Computed values

compound & space group & system & theory & atomic volume [Å^3/atom] & lab value \\
\hline
chalcopyrite AgAlSe₂ & - & at 1 GPa & r2SCAN meta-GGA & 24.2 & AgAlSe2 (I-42d) at ambient pressure: volume 23.83 Å³/atom (diffraction) \\
tetragonal PtNiSi & No. 129 & - & r²SCAN-L & 12.9 & - \\
tetragonal InNbO₄ & No. 109 & - & PET-MAD-S 1.6 (machine-learned potential) & 12.3 & InNbO4 (P2/c): volume 11.96 Å³/atom (diffraction) \\
tetragonal Ta₂MoPd & No. 123 & - & vdW-DF2 & 17.9 & - \\
W4S5Se3 & Pm & - & r²SCAN+rVV10 & 19.7 & - \\
monoclinic La₃YTeSe₃At₄ & No. 8 & - & PET-MAD-S 1.6+D3(BJ) (machine-learned potential) & 38.4 & - \\
orthorhombic Ti₂CuAl₃ & No. 65 & - & r²SCAN+SOC & 15.0 & - \\
trigonal Mg₂Y₂LuIn & No. 164 & -1.5% biaxial strain in the (0001) plane & HSE06 hybrid DFT & 25.8 & - \\
tetragonal Y₃PdAg₂ & No. 123 & - & rev-vdW-DF2 & 22.6 & - \\
Cu2C4N2H4IBr & P1 & - & HSE06+D3 & 14.8 & - \\
monoclinic AgCu₃O₂ & No. 3 & - & r2SCAN meta-GGA & 14.0 & - \\
YHfB4 & P6/mmm & - & OFR2 & 10.8 & - \\